Simulation summary

crystal, symmetry, system, expt., method, remark, result
Al2CoNi, P4/mmm, P = 16 GPa, -, r2SCAN meta-GGA, -, theoretical electronic band gap 0.0 eV
zinc selenide (ZnSe), -, -, volume 22.55 Å³/atom (diffraction), r2SCAN meta-GGA, -, volume 23 Å³/atom
Na6PBi, P-6m2, -, -, WC, without LO-TO splitting, ω_max(Γ) 216 cm⁻¹
AuLi2Sn, F-43m, -, a = 6.438 Å (diffraction), DFT (PBEsol), -, cell parameter a 6.437 Å; ρ_calc 8.209 g/cc; mean distance to the closest neighbouring atom 2.787 Å
niobium pentoxide (Nb2O5), Pmm2, "+1% biaxial strain in (010), no Poisson relaxation", unstrained Nb2O5 (phase not stated): electron mass 3 m_e (density-of-states), DFT-LDA, -, electron effective mass 0.55 mₑ
PtS2, Pa-3, -, -, DFT (PBE), doubtful: it includes the strain energy of another functional's geometry, total energy with respect to the P63mc structure 258.5 meV atom⁻¹
CaCdLi4Sn2, R-3m, -, -, vdW-DF-cx, -, DOS near EF (about ±0.2 eV) 0.262 states/eV per atom
hafnium diselenide (HfSe2), -, "two-dimensional structure, biaxial in-plane strain ε = +0.8%", -, DFT-LDA, -, electron affinity χ 5.2 eV
orthorhombic lithium magnesium nitride, -, under biaxial strain of -4.5% in the (100) plane, "unstrained LiMgN (alloy, Fm-3m): band gap 3.3 eV", PBE0@PBE, -, theoretical smallest direct gap 3.958 eV
Co5FePd2, P3m1, -, -, r2SCAN meta-GGA, doubtful: it includes the strain energy of another functional's geometry, formation energy per atom 0.1 eV/atom
ZrMo2O8, -, "sheet, +0.5% biaxial strain in its plane", -, HSE06@PBE, -, ionization potential 10.0 eV
CO4Si, R-3m, -, -, HSE06@PBE, -, theoretical electronic band gap 7.4 eV
Co9NbTaTi, Amm2, "+2% [100] uniaxial strain, lateral dimensions fixed", -, SevenNet-0 (machine-learned potential), -, "energy relative to the unstrained structure 3.466 meV atom⁻¹; σ (uniaxial, tension positive) 4.506 GPa"
HfZrC2, P4/mmm, -, -, DFT (PBE), -, formation energy per atom -1.0 eV/atom
silver chromite (AgCrO2), C2/m, under biaxial strain of -1% in the (100) plane, -, DFT (PBEsol), doubtful, electron effective mass 0.79 mₑ
CdGe2HgSr4, R-3m, P = 2 GPa, -, PW91, -, theoretical electronic band gap 0.0 eV